First-principles data

Compound; Symmetry; Case; Method; Calculated E_g (direct) [eV]; experiment
InGaSe2; Cm; sheet, 2 layers; PBEsol+D3; 1.813; -
anhydrous magnesium chloride (MgCl2); Pmma; 2D slab, 2-layer stack; rev-vdW-DF2; 4.373; bulk MgCl2 (R-3m): band gap 9.2 eV
AgBiAsCl; R3m; 2D slab, 1 monolayer; r2SCAN+D3(BJ); 1.036; -
wurtzite cadmium monosulfide; P63mc; (10-10) surface plane, 10.9 Å thick layer; PBE0@PBE; 3.032; bulk CdS (P63mc): band gap 2.53 eV (298 K)
CdZnSSe; P3m1; (11-20) surface, 6.2 Å film; HSE06@PBE; 2.940; Cd0.5Zn0.5S0.5Se0.5 (wurtzite, P63mc): band gap 2.43 eV (film, 300 K, optical transmission)
GST-124 (GeSb2Te4); R3m; -; rev-vdW-DF2; 0.240; -
boron nitride (BN); Fmm2; 2D slab, 4-layer stack; HSE06@PBE; 5.396; BN (hexagonal (h-BN), P63/mmc): smallest direct gap 6.4 eV (film, 300 K, photocurrent spectroscopy)
MgCuO2; Pmn21; (1 0 0) surface plane, 6.6 Å thick layer; GGA-PBE; 0.584; -
MgCd4SSe4; Imm2; (1 0 0) surface plane, 8.5 Å thick layer; PBE+D3; 1.795; -
HfPt2Se6; C2/m; 2D slab, 1 monolayer; HSE06@PBE; 1.601; -
caesium iodide (CsI); -; (001) thin film, t ≈ 8 Å, outermost Cs atoms replaced with K; DFT-LDA; 3.584; -
AgLiCl2; R-3m; (10-10) surface plane, 8.6 Å thick layer; HSE03; 3.080; -
InGaS2; R3m; sheet, 4 layers; HSE06@PBE; 1.590; -
ordered Mg0.5Zn0.5Se; P63mc; (10-10) surface plane, 7.2 Å thick layer; HSE06 hybrid DFT; 2.621; -
LiO4I; I41/a; 2D slab, 2-layer stack; PBE0@PBE; 4.769; -
ordered Hf0.75Ti0.25S2; P-3m1; 2D slab, 3-layer stack; PBE+D3(BJ); 0.593; -